DFT results

NiAs-type NiTe (space group P6_3/mmc) by GGA-PBE -> D_calc 8.378 g/cm3, nearest-neighbor distance averaged over all atoms 2.654 angstrom, a-axis length 4.019 angstrom, unit-cell edge length c 5.278 angstrom, average distance from the Ni site to its 8 nearest neighbors 2.662 angstrom; vs experiment: density 8.37 g/cm³ (NiAs type, powder, X-ray density), a = 3.96, c = 5.38 Å (imgreite, synthetic)
Ge3Sn (space group Cm) by r2SCAN+SOC (remark: doubtful: it includes the strain energy of another functional's geometry) -> heat of formation 0.05 eV per atom
trigonal Al10 Nb1 Ta1 (space group P312), (0001) in-plane biaxial strain of +1.5% by GGA-PBE -> V/N 16.7 Å³/atom
monoclinic Cd1 Mg1 O4 Zn2 (space group Pm) by GGA-PBEsol -> a-axis length 5.671 angstrom, lattice parameter b 3.318 angstrom, unit-cell edge length c 5.727 angstrom, D_calc 5.114 g/cm3, nearest-neighbor distance averaged over all atoms 1.982 angstrom
orthorhombic Cd4 Se1 Te3 (space group Pmm2) by PET-OMAD-S+D3(BJ) (machine-learned potential) -> heat of formation -0.32 eV per atom
rhombohedral B3 Ga3 Sc1 (space group R3m) by GGA-PBEsol -> D(E) averaged from about 0.2 eV below to about 0.2 eV above EF 0.356 states/eV per atom
rhombohedral F4 K1 Y1 (space group R-3m), uniaxial [11-20] strain of -2.4% by PET-MAD-S 1.6 (machine-learned potential) -> V/N 15.7 Å³/atom; vs experiment: unstrained F4 K1 Y1 (P32): volume 16.39 Å³/atom (293 K, diffraction)
rhombohedral Ge1 N8 Pb1 Si4 (space group R3m) by DFT-LDA -> electron effective mass m* 0.33 m_0
rhombohedral Al1 In1 O3 (space group R3m), (11-20) in-plane biaxial strain of -2% by GGA-PBEsol (remark: without LO-TO splitting) -> ω_max(Γ) 678 cm-1
Ti3VB4 (space group Pm) by GGA-PBE -> V/N 10.2 Å³/atom
triclinic Al3 As1 Ga3 P5 (space group P1), strained +4.5% in shear between [100] and [001] by PBE+D3(BJ) -> computed minimum direct band gap 1.343 eV
trigonal Ag1 Cu2 F3 (space group P-3m1) by r²SCAN -> highest spin moment of any atom 0.162 Bohr magnetons
hexagonal Re1 S2 Te2 V1 (space group P-6m2), under 1 GPa pressure by DFT-LDA (remark: doubtful: the smearing may have much effect on the result) -> D(E) averaged from about 0.2 eV below to about 0.2 eV above EF 1.019 states/eV per atom, highest spin moment of any atom 0.000 Bohr magnetons
cubic Ag7 Li1 (space group Fm-3m), with the lattice vectors of LiPd7 by GFN1-xTB (tight binding) -> longitudinal acoustic velocity (polycrystalline average) 5.601 km s⁻¹, vt (polycrystal) 2.361 km s⁻¹, Debye temperature from elastic constants 319.9 K
cubic Ge5 N8 Sn1 (space group F-43m), uniaxial [001] strain of -0.8% by GGA-PBE -> strain energy Es 0.548 meV atom⁻¹, σ (uniaxial, tension positive) -1.708 GPa
trigonal Hg1 Se1 Te2 Zn2 (space group P3m1), (10-10) in-plane biaxial strain of +4.5% by r²SCAN -> lowest zone-center optical phonon frequency (negative if imaginary) 28.20 cm-1